Simulation summary

Q: What does HSE06, on the structure from r2SCAN give for SrRhTeO6 (P312)?
A: The electronic permittivity is 4.10.

Task: estimate the r²SCAN result for the (02-3) surface of La8LuSc7O24 (P-1).
Answer: surface energy 1.23 J/m2

Task: estimate the r2SCAN+rVV10 result for Mn4FeGa (C2/m, No. 12).
Answer: elongation of the equilibrium shape 1.05, flatness of the equilibrium shape 1.01, mean surface energy of the equilibrium shape 2.083 J/m², formation energy of a 5 nm particle 0.091 eV per atom and sphericity of the equilibrium shape 0.95

Task: estimate the r²SCAN result for Ba2Zn(PO4)2 (P-3m1, No. 164).
Answer: net moment 0.00 μB/atom

Q: What does r²SCAN give for La2Ni3Ge (P-6m2, No. 187) (remark: the magnetic order is undecided)?
A: The net moment is 0.08 μB/atom.

Q: What does HSE give for sodium cyanamide (C2/m, No. 12)?
A: The theoretical band gap is 4.66 eV.

Task: estimate the r²SCAN result for AcSnO (P4/nmm, No. 129).
Answer: net moment 0.00 μB/atom

Measurements on SiC (F-43m) find an electronic permittivity of 6.52 (3C).
Task: estimate the HSE06 with independent particles result for β-carborundum (wavelength: 589).
Answer: absorption coefficient at 589 nm on HSE06's bands 0 per μm and electronic permittivity by independent particles on HSE06's bands 5.96

Task: estimate the GGA-PBEsol result for orthorhombic Y3Ge5.
Answer: density 6.29 g/cm³, energy above competing phases -13 meV/atom and states at Fermi level 0.37 per eV per atom

Q: What does r2SCAN+rVV10, with faces that a learned potential relaxed and DFT didn't give for Ag3Hg2In3Te8 (P-4, No. 81)?
A: The formation energy of a 5 nm particle, from slabs that a learned potential relaxed and DFT didn't is -0.181 eV per atom.

Task: estimate the r2SCAN+rVV10 result for the (100) facet of ZnInGaSe4 (I-4, No. 82).
Answer: surface energy 0.64 J/m2

Task: estimate the r²SCAN result for Sc8In7IrF48 (R-3, No. 148).
Answer: density 3.92 g/cm³, energy above competing phases 4 meV/atom and cohesive energy 4.98 eV/atom

Task: estimate the HSE result for Cd2AsBr (I-42d, No. 122).
Answer: theoretical band gap 1.38 eV

Q: What does RPBE give for the (110) facet of NaCl-type tin(II) selenide?
A: The adsorption energy of CO by RPBE is -0.03 eV.

Task: estimate the PBE0 result for AgZn7Hf8F48 (P-1, No. 2).
Answer: density 4.63 g/cm³ and energy above competing phases 5 meV/atom

In the lab, BaO2 (I4/mmm) shows a volume of 16.52 Å³/atom (diffraction).
Q: What does r2SCAN+rVV10 give for CaC2-type barium dioxide?
A: The volume is 16.3 Å³/atom.

Q: What does r²SCAN give for the (10-14) surface of CeSiO (R-3m)?
A: The adsorption energy of whole NH3 in r2SCAN is -0.81 eV.

Q: What does r²SCAN give for Ni4Rh3 (I4/mmm, No. 139)?
A: The energy of formation is 0.04 eV/atom.

Q: What does r²SCAN give for ScV2O4 (I41/amd, No. 141) (remark: with most of the surface rearranged)?
A: The elongation of the equilibrium shape is 1.18, the flatness of the equilibrium shape is 1, the share of the equilibrium shape on its main form of face is 50 %, the mean surface energy of the equilibrium shape is 1.48 J/m², the formation energy of a 5 nm particle is -2.812 eV per atom and the sphericity of the equilibrium shape is 0.91.

Q: What does r²SCAN give for TaVCo (Amm2, No. 38)?
A: The shear modulus is 84 GPa and the Young's modulus is 222 GPa.

Task: estimate the a hydrogen-like model (on r2SCAN's band mass) result for a F_i center in stannite Cu2HgSnTe4 (remark: a hydrogen-like estimate).
Answer: defect's acceptor level, above the valence-band top 0.06 eV and defect's deepest level, from the nearer band edge 0.06 eV

Q: What does r²SCAN give for Sc2ZnN (Cmcm)?
A: The shear modulus is 57 GPa and the Young's modulus is 147 GPa.

Q: What does GGA-PBEsol give for Rb2Hf3Te6 (C2/m, No. 12)?
A: The volume is 33.3 Å³/atom.

Task: estimate the r²SCAN result for MnPt7N16 (R-3, No. 148).
Answer: shear modulus 195 GPa and Young's modulus 482 GPa

Q: What does r²SCAN give for SrBiO3 (P21/c, No. 14)?
A: The energy of formation is -2.00 eV/atom.

Task: estimate the r2SCAN+rVV10 result for Li2Ba2Zn15 (R-3m, No. 166).
Answer: volume 17.3 Å³/atom

Q: What does r²SCAN give for Hg-1201 (P4/mmm, No. 123)?
A: The net moment is 0.00 μB/atom.

Q: What does HSE give for Cs2Ag12Te7 (P-3, No. 147)?
A: The theoretical band gap is 0.99 eV.

Q: What does r²SCAN give for a dilute Re dopant in Hf6C5N (C2/m, No. 12)?
A: The heat of solution of Re is 1.53 eV, the heat of solution of Re at saturation is 1.66 eV and the change of volume by one atom of Re is -5.2 Å³.

Task: estimate the HSE result for barium tetragermanate-type BaSi4O9 (P321, No. 150).
Answer: theoretical band gap 6.45 eV

Experimentally, Tl2SeO4 (Pnma) has a formation enthalpy of -151 kcal/mol (298 K).
Q: What does r²SCAN give for β-K2SO4-type thallium(I) selenate?
A: The energy of formation is -0.91 eV/atom.

Q: What does r2SCAN+rVV10 give for the (02-21) surface of Al4B6O15 (R3)?
A: The surface energy is 1.36 J/m2.